Computed values

* (100) tetragonal Zr2Zn3 surface (#127), 6.5 Å film: r2SCAN WF 3.26 eV
* (11-20) trigonal LaPbSbO6 surface (#149), 5.5 Å film: PBEsol surface energy per unit area 0.99 J m-2
* (010) monoclinic Cs2BaCd2O4 surface (#12), 4.0 Å film: rVV10 computed direct gap Eg,dir 1.504 eV
* tetragonal Be2SeTe (#122), S substituting for Se (S(Se)), 1 in 16: PBEsol energy of substitution -0.43 eV
* tetragonal UCo2Ge2 (#139), Ni substituting for Co (Ni(Co)), 1 in 10: optB88-vdW+SOC density of states within about 0.4 eV of the Fermi energy 1.534 states/eV per atom, cell spin magnetic moment 11.93 μB, maximum local spin moment 1.318 μB, magnitude of the largest atomic orbital magnetic moment 2.029 μB
* rhombohedral CaCu4P2 (#166): MS-PBEl density of states within about 0.4 eV of the Fermi energy 0.196 states/eV per atom
* trigonal As (#164), two-dimensional crystal, 2 layers: r2SCAN+D4 IP 5.29 eV
* triclinic TlCr5Se8 (#2), Ti substituting for Cr (Ti(Cr)) (site 1 of 3), 1 in 10: r2SCAN unit-cell parameter a 3.668 angstrom, unit cell dimension b 9.142 angstrom, lattice parameter c 9.679 angstrom, average distance from the dopant site to its 6 nearest neighbors 2.572 angstrom, change in cell volume per atom 1.276 %
* (100) monoclinic Ag4Al3 surface (#12), 11.0 Å film: HSE06 WF 4.44 eV
* weissbergite (TlSbS2) (#2), (100) surface, 8.6 Å film: r2SCAN+SOC computed Eg 1.50 eV; vs lab value: bulk TlSbS2 (P-1): band gap 1.42 eV (thermal gap, conductivity vs temperature)
* InAs, Au substituting for In (Au(In)), 1 in 16: HSE06 (remark: doubtful) energy of substitution 2.38 eV
* L12 CrPt3 (Pm-3m): HSE03 density of states within about 0.4 eV of the Fermi energy 0.958 states/eV per atom, spin polarisation in the vicinity of the Fermi level 43.02 %, maximum local spin moment 3.397 μB; vs lab value: ordered moment 2.88 μB (for Cr, polarized neutron diffraction)